{"compound": "hexagonal HfN", "space_group": "P6_3/mmc", "system": "(10-10) facet, 10.8 Å slab", "method": "DFT-r2SCAN", "remark": "doubtful: it includes the strain energy of another functional's geometry", "surface energy σ [J/m2]": 2.26}
{"compound": "orthorhombic ordered ScHf2.5Zr0.5N", "space_group": "Amm2", "method": "DFT-PBEsol", "mean separation ⟨d⟩ between hafnium and its 2 closest neighbors [Å]": 2.205}
{"compound": "rhombohedral Pt3TeSe3S2", "space_group": "R3", "method": "DFT-r2SCAN", "remark": "doubtful: it includes the strain energy of another functional's geometry", "mixing energy relative to Pt3Se4S2 and Pt3Te4S2 in the R3 structure [meV atom⁻¹]": -1.994}
{"compound": "BiSbTe3", "system": "sheet", "method": "DFT-r2SCAN", "remark": "doubtful", "E_vac − E_CBM [eV]": 4.25}
{"compound": "rhombohedral Ga4C3", "space_group": "R-3m", "method": "PET-OMAD-S (machine-learned potential)", "average volume per atom [Å³ per atom]": 12.3}
{"compound": "monoclinic ordered Mg0.6Zn0.4O", "space_group": "C2/m", "system": "(100) facet, 12.9 Å slab", "method": "DFT-r2SCAN", "surface energy σ [J/m2]": 2.86}
{"compound": "cubic La4Sb3", "space_group": "I-43d", "system": "neutral Sb monovacancy, periodic cell with 28 atoms", "method": "WC", "electronic density of states near the Fermi level (within about 0.4 eV) [states/eV per atom]": 0.985}
{"compound": "rhombohedral AlAg", "space_group": "R-3m", "system": "(0001) facet, 9.0 Å slab", "method": "DFT-PBE", "vacuum work function [eV]": 4.60}
{"compound": "rhombohedral ordered Hf0.5Zr0.5NI", "space_group": "R3m", "system": "neutral N monovacancy (next to 1 Hf and 3 Zr), periodic cell with 24 atoms", "method": "PBE+D3(BJ)", "mean radial displacement of the defect's first coordination shell (positive outward) [Å]": 0.038, "largest atomic shift in the host crystal [Å]": 0.080}
{"compound": "Ge2Sb2Te5", "space_group": "Cm", "system": "(010) surface, 6.0 Å film", "method": "DFT-PBEsol", "E_vac − E_VBM [eV]": 4.37}
{"compound": "orthorhombic Sn8PdCu", "space_group": "C222", "method": "WC", "electronic density of states near the Fermi level (within about 0.4 eV) [states/eV per atom]": 0.412}
{"compound": "niningerite (MgS)", "system": "neutral S monovacancy, Mg-rich environment, 32 atoms per supercell", "method": "SevenNet-0 (machine-learned potential)", "E_f [eV]": 0.84}
{"compound": "TiW2", "space_group": "Cmmm", "system": "neutral W-on-Ti antisite, 36-atom cell, W-rich", "method": "PET-OMat-S (machine-learned potential)", "E_f [eV]": -0.39}
{"compound": "BiPO4", "space_group": "Cmcm", "system": "(001) surface, 3.6 Å film", "method": "DFT-PBEsol", "E_vac − E_CBM [eV]": 4.00}
{"compound": "monoclinic ordered Si0.5Ge0.25Sn0.25", "space_group": "Cm", "system": "neutral Ge monovacancy (next to 2 Ge and 2 Si), 36-atom cell, μi = μi(pure element)", "method": "DFT-PBEsol", "remark": "doubtful: it includes the strain energy of another functional's geometry", "E_f [eV]": 2.86}
{"compound": "B1 HfC", "system": "(001) facet, 16.3 Å slab", "method": "DFT-PBE", "vacuum work function [eV]": 4.12, "measured": "HfC (Fm-3m): work function 3.47 eV (298 K)"}
{"compound": "argutite (GeO2)", "system": "(001) facet, 7.2 Å slab", "method": "PBE0@PBE", "E_vac − E_CBM [eV]": 5.86}
{"compound": "tetragonal SnZrBa2O6", "space_group": "I4/m", "system": "neutral Cu at an interstitial site, periodic cell with 30 atoms", "method": "LAK", "remark": "doubtful: the moment doesn't fit the electron count, so bands are partly filled on this k-mesh", "calculated widest gap in the density of states around EF [eV]": 1.590, "calculated ε(lowest unoccupied) − ε(highest occupied) [eV]": 0.000, "measured": "undoped BaZr0.5Sn0.5O3 (alloy, Pm-3m): band gap 4.2 eV (UV-vis diffuse reflectance at room temperature)"}
{"compound": "Cu2WS4", "space_group": "P-42m", "system": "sheet, 3 layers", "method": "PBE+D3(BJ)", "E_vac − E_VBM [eV]": 5.68}
{"compound": "orthorhombic AlMgB4", "space_group": "Immm", "method": "r2SCAN+D3(BJ)", "remark": "doubtful: it includes the strain energy of another functional's geometry", "formation energy [eV per atom]": -0.18}
{"compound": "trigonal ordered Hg0.5Zn0.5Te", "space_group": "P3m1", "method": "DFT-PBE", "cell length a [Å]": 4.525, "c lattice constant [Å]": 7.471}
{"compound": "orthorhombic NiCo2Fe3", "space_group": "Cmmm", "system": "(010) facet, 5.8 Å slab", "method": "DFT-PBE", "surface energy σ [J/m2]": 2.32}
{"compound": "hexagonal CrMo3N4", "space_group": "P-6m2", "system": "neutral Mo monovacancy (site 1 of 2), periodic cell with 32 atoms", "method": "DFT-PBEsol", "mean radial displacement of the defect's first coordination shell (positive outward) [Å]": 0.025, "largest atomic shift in the host crystal [Å]": 0.148}
{"compound": "MnS2", "space_group": "Pa-3", "system": "Fe substituting for Mn, 12.5% Fe", "method": "DFT-PBE", "cell length a [Å]": 5.506, "avg. dopant–NN distance (6 neighbors) [Å]": 2.272, "change in cell volume per atom [%]": -0.706}